Crystal	Space group	Theory	Result	observed
stannite-type Cu₂FeGeS₄	-	r2SCAN	calculated density 4.33 g cm⁻³; decomposition energy ΔEd (compound minus competing phases) -7 meV/atom; cohesion energy 3.99 eV atom⁻¹	density = 4.26 g/cm³ (tetragonal, X-ray density)
PrSiB₃	#119	PBE	calculated density 5.04 g cm⁻³; decomposition energy ΔEd (compound minus competing phases) 27 meV/atom; density of states at the Fermi level 0.22 per eV per atom	-
BeCoF4	I-4	r2SCAN+U	calculated density 2.43 g cm⁻³; decomposition energy ΔEd (compound minus competing phases) 123 meV/atom	-
Li₂BaCdBi₂	#38	r2SCAN	calculated density 6.22 g cm⁻³; decomposition energy ΔEd (compound minus competing phases) 15 meV/atom; cohesion energy 2.49 eV atom⁻¹	-
TaMn₆Ir₆	#65	r2SCAN	calculated density 14.83 g cm⁻³; decomposition energy ΔEd (compound minus competing phases) 37 meV/atom; cohesion energy 5.87 eV atom⁻¹; density of states at the Fermi level 0.38 per eV per atom	-
CdAs₂P₂	#14	r2SCAN	calculated density 4.73 g cm⁻³; decomposition energy ΔEd (compound minus competing phases) 38 meV/atom; cohesion energy 2.80 eV atom⁻¹	-
EuMgPb	#62	r2SCAN	calculated density 7.29 g cm⁻³; decomposition energy ΔEd (compound minus competing phases) -121 meV/atom; cohesion energy 2.83 eV atom⁻¹; density of states at the Fermi level 0.29 per eV per atom	-
TbAuIn	#189	PBE	calculated density 11.15 g cm⁻³; decomposition energy ΔEd (compound minus competing phases) -48 meV/atom; density of states at the Fermi level 0.39 per eV per atom	-
MgRu2Ge	Fm-3m	r2SCAN	calculated density 8.98 g cm⁻³; decomposition energy ΔEd (compound minus competing phases) 115 meV/atom; cohesion energy 4.71 eV atom⁻¹; density of states at the Fermi level 0.86 per eV per atom	-
Ba₂PbWO₆	#14	r2SCAN	calculated density 7.82 g cm⁻³; decomposition energy ΔEd (compound minus competing phases) 61 meV/atom; cohesion energy 5.74 eV atom⁻¹	-
RbAuBr₃Cl	#4	r2SCAN+rVV10	calculated density 4.95 g cm⁻³; decomposition energy ΔEd (compound minus competing phases) -7 meV/atom; cohesion energy 2.68 eV atom⁻¹	RbAuBr3Cl (phase not stated): density = 4.7 g/cm³ (pycnometry)
NiHf₂Te₂	#166	PBE	calculated density 8.90 g cm⁻³; decomposition energy ΔEd (compound minus competing phases) 268 meV/atom; cohesion energy 4.91 eV atom⁻¹; density of states at the Fermi level 0.96 per eV per atom	-
Sc2FeIr3	P63/mmc	r2SCAN	calculated density 12.44 g cm⁻³; cohesion energy 6.46 eV atom⁻¹; density of states at the Fermi level 0.631 per eV per atom	-
MgS	#223	r2SCAN	calculated density 1.68 g cm⁻³; decomposition energy ΔEd (compound minus competing phases) 125 meV/atom; cohesion energy 3.88 eV atom⁻¹	MgS (Fm-3m): density = 2.7 g/cm³, cohesive energy = 4.04 eV per atom (with the zero-point energy taken out)
SiO₂	#199	r2SCAN	calculated density 1.79 g cm⁻³; decomposition energy ΔEd (compound minus competing phases) 161 meV/atom; cohesion energy 6.31 eV atom⁻¹	SiO2 (phase not stated): density = 2.65 g/cm³ (crystalline); SiO2 (α-tridymite): cohesive energy = 6.3675 eV per atom (0 K)
MoIr₂	#71	r2SCAN	calculated density 18.23 g cm⁻³; decomposition energy ΔEd (compound minus competing phases) 122 meV/atom; cohesion energy 6.87 eV atom⁻¹; density of states at the Fermi level 0.79 per eV per atom	-
K2PdBi2	Cmcm	PBE	calculated density 5.22 g cm⁻³; decomposition energy ΔEd (compound minus competing phases) 72 meV/atom; cohesion energy 2.42 eV atom⁻¹; density of states at the Fermi level 0.46 per eV per atom	-
ullmannite-type BiIrS	-	PBE	calculated density 11.97 g cm⁻³; decomposition energy ΔEd (compound minus competing phases) -26 meV/atom; cohesion energy 4.55 eV atom⁻¹	density = 12.41 g/cm³ (pyrite type, 298 K, ordered, X-ray density)
MnF₃	#15	r2SCAN+U	calculated density 3.66 g cm⁻³; decomposition energy ΔEd (compound minus competing phases) -81 meV/atom	density = 3.701 g/cm³ (monoclinic, VF3 type, powder, 291 K, X-ray diffraction)
CoBC4N4	C2/c	r2SCAN	calculated density 2.23 g cm⁻³; decomposition energy ΔEd (compound minus competing phases) 426 meV/atom; cohesion energy 5.91 eV atom⁻¹	-
Eu₂CuAlSn₂	#156	r2SCAN+rVV10	calculated density 7.17 g cm⁻³; decomposition energy ΔEd (compound minus competing phases) 83 meV/atom; cohesion energy 3.83 eV atom⁻¹; density of states at the Fermi level 0.26 per eV per atom	-
Ca₂HfTe₄	#65	r2SCAN+rVV10	calculated density 5.36 g cm⁻³; decomposition energy ΔEd (compound minus competing phases) 60 meV/atom; cohesion energy 4.48 eV atom⁻¹	-
Bi₂S₃	#62	PBEsol	calculated density 7.34 g cm⁻³	density = 6.81 g/cm³ (bismuthinite, calculated from cell, X-ray)
Mo₂Mn₃Al	#194	r2SCAN	calculated density 7.70 g cm⁻³; decomposition energy ΔEd (compound minus competing phases) 123 meV/atom; cohesion energy 4.12 eV atom⁻¹; density of states at the Fermi level 0.61 per eV per atom	-